First-principles data

formula  space group  theory  bulk modulus [GPa]  observed
Ba2ZrSnO6  No. 123  MACE-MPA-0 (machine-learned potential)  139  -
ZrHf4N5  Immm  PET-OMAD-S (machine-learned potential)  261  -
CdZnTe2  No. 115  Stillinger-Weber (force field)  48  -
CuGaAl  No. 69  PET-MAD-S 1.6 (machine-learned potential)  106  -
FePdB  No. 8  MACE-MPA-0 (machine-learned potential)  212  -
ScInGa2O6  No. 146  MACE-MPA-0 (machine-learned potential)  176  -
GeHfO4  F-43m  PBE+U  94  GeHfO4 (I41/a): bulk modulus 242 GPa (high-pressure angle-dispersive powder X-ray diffraction)
Pt2Co2SiSn3  Pm  PET-OMat-S (machine-learned potential)  127  -
InGa5P6  No. 156  PET-OMAD-S (machine-learned potential)  75  -
WNb  No. 65  revPBE  235  -
zinc metastannate (ZnSnO3)  No. 155  r²SCAN  179  -
Pb3C2Ge  No. 156  PET-OMAD-S (machine-learned potential)  61  -